First-principles data

DFT (PBE) predicts that CdMgSSe(11-20) (P3m1) (4.2-Å-thick slab) has a calculated Eg of 2.72 eV. DFT (r2SCAN) gives NbP(110) (I4_1md) (8.2-Å-thick slab) an E_vac − E_VBM of 4.00 eV. HSE03 predicts that a sheet of AlIn4GaSe6 (remark: doubtful: it includes the strain energy of another functional's geometry) has a mixing energy relative to isostructural In5GaSe6 and Al5GaSe6 sheets of -0.073 meV atom⁻¹. MACE-MPA-0+D3(BJ) (machine-learned potential) gives Cd4MgSe3Te2(11-20) (R3m) (6.6-Å-thick slab) a surface energy γ of 0.41 J m-2. DFT (PBE) predicts that YHO2 (Pmn21) has a cell parameter a of 3.508 Å, a b lattice parameter of 4.873 Å, a unit-cell parameter c of 5.494 Å, a crystal density of 4.311 g/cm³, an average nearest-neighbour interatomic distance of 1.484 Å and an avg. distance from Y to its 6 NNs of 2.309 Å. SevenNet-l3i5 (machine-learned potential) gives TaInO2S2(100) (Cmmm) (13.5-Å-thick slab) a surface energy γ of 0.69 J m-2. PET-OMat-S (machine-learned potential) gives Al2Ga2InSb5 (Cm) a V/N of 31.3 Å^3/atom. PBE+D3 predicts that a neutral aluminum-on-sulfur antisite (Al_S) (next to 3 Al and 1 Li) in AlLiS2 (P3m1) (supercell of 36 atoms) has a net spin magnetization integrated over the cell of 1 Bohr magnetons and a largest single-site spin moment (m_max) of 0.364 Bohr magnetons. DFT (PBEsol) gives substitutional nitrogen on the oxygen site (N_O) (site 4 of 4) in AlInCu2O4 (P-6m2) (4.17% N substitution) (remark: doubtful) a net spin magnetization integrated over the cell of 0.417 Bohr magnetons and a largest single-site spin moment (m_max) of 0.075 Bohr magnetons. revPBE gives tetragonal rutile VO2(001) (5.6-Å-thick slab) a DOS within ~0.2 eV of EF of 0.465 states/eV per atom, an electron spin polarization in an energy window around EF of 99.88 % and a largest single-site spin moment (m_max) of 1.136 Bohr magnetons. hybrid DFT (HSE06) predicts that In substituting for Cd in PbCdI4 (P3m1) (1 in 4) has a calculated maximum bandgap in the neighbourhood of the Fermi energy of 0.914 eV and a calculated HOMO-LUMO gap of 0.000 eV. DFT (PBE) gives Hf4CN(010) (Cmmm) (15.1-Å-thick slab) a calculated Eg of 0.00 eV. DFT (LDA) gives a two-dimensional crystal of alpha-TiCl3 (layer count 3) a magnetic moment of 0.25 μB/atom. HSE06@PBE gives a neutral N interstitial in alpha-Si3N4 (P31c) (28-atom cell) a calculated maximum bandgap in the neighbourhood of the Fermi energy of 2.456 eV, a calculated HOMO-LUMO gap of 2.089 eV, a net spin magnetization integrated over the cell of 1 Bohr magnetons and a largest single-site spin moment (m_max) of 0.189 Bohr magnetons. When undoped Si3N4 (P31c) is measured, the optical gap is 5.6 eV (powder, diffuse reflectance edge). DFT (PBEsol) predicts that hexagonal Gd2O3(0001) (P-3m1) (17.5-Å-thick slab) has a surface energy γ of 0.86 J m-2. DFT (PBE) gives a (11-20)-oriented film of AlN (approximately 11 Å thick, with Ga on the outermost Al sites) an E_vac − E_VBM of 6.03 eV.